First-principles data

alpha-Zr [P6_3/mmc, No. 194], (0001) surface, 10.2 Å thick film by r2SCAN meta-GGA → density of states within about 0.2 eV of the Fermi level 1.436 states/eV per atom
CdZnSe2 [P3m1], (11-20) surface, 10.3 Å film by DFT (PBEsol) → calculated smallest direct gap 1.562 eV; vs experiment: bulk CdZnSe2 (alloy, F-43m): band gap = 2.1 eV (experimental value quoted from Adachi's 2009 compilation)